{"formula": "molybdenum mononitride", "sg": "P63/mmc, #194", "case": "+1.6% uniaxial strain parallel to [1-100]", "xc": "PET-OMat-S (machine-learned potential)", "atomic volume [Å3/atom]": 10.2, "observed": "unstrained MoN (P63mc): volume = 10.01 Å³/atom (diffraction)"}
{"formula": "Co2CrGe", "sg": "P4/mmm, #123", "case": "biaxial ε_∥ = +0.8%, (110) plane", "xc": "PBEsol", "atomic volume [Å3/atom]": 11.5}
{"formula": "ordered Cd0.8Zn0.2S", "sg": "R3m, #160", "xc": "PBEsol", "atomic volume [Å3/atom]": 23.7}
{"formula": "ZnIrLaCa", "sg": "Amm2, #38", "xc": "PET-OMat-S (machine-learned potential)", "atomic volume [Å3/atom]": 24.8}
{"formula": "Sn3Se2Te", "sg": "P-3m1", "xc": "rev-vdW-DF2", "atomic volume [Å3/atom]": 28.9}
{"formula": "SrPtIn", "sg": "Pnma", "xc": "r²SCAN+rVV10", "atomic volume [Å3/atom]": 24.1}
{"formula": "InY3N2", "sg": "P63/mmc, #194", "case": "at p = 16 GPa", "xc": "TM", "atomic volume [Å3/atom]": 16.7}
{"formula": "Mg5Ag6Al", "sg": "Immm", "xc": "PBEsol", "atomic volume [Å3/atom]": 17.3}
{"formula": "AlHf5C2", "sg": "P-6m2, #187", "xc": "PBEsol", "atomic volume [Å3/atom]": 16.8}
{"formula": "double perovskite MoTiSr2O6", "sg": "Fm-3m, #225", "xc": "PET-OMat-S (machine-learned potential)", "atomic volume [Å3/atom]": 12.8}
{"formula": "Al4CuNiRh2", "sg": "Amm2, #38", "xc": "HSE06", "atomic volume [Å3/atom]": 12.8}
{"formula": "ZrCa2O4", "sg": "I4/mmm, #139", "xc": "HSE06", "atomic volume [Å3/atom]": 14.4}
{"formula": "delta-tantalum mononitride", "xc": "PBEsol", "atomic volume [Å3/atom]": 10.5, "observed": "TaN (P6/mmm): volume = 11.31 Å³/atom (diffraction)"}
{"formula": "SnTiSr2O6", "sg": "Fm-3m, #225", "xc": "PBEsol", "atomic volume [Å3/atom]": 12.6}
{"formula": "tetragonal yttrium orthoniobate", "sg": "I41/a, #88", "case": "at p = 3 GPa", "xc": "r²SCAN", "atomic volume [Å3/atom]": 12.1, "observed": "YNbO4 (C2/c) at ambient pressure: volume = 12.36 Å³/atom (diffraction)"}
{"formula": "Sc2CdO4", "sg": "P-42m, #111", "xc": "WC", "atomic volume [Å3/atom]": 16.2}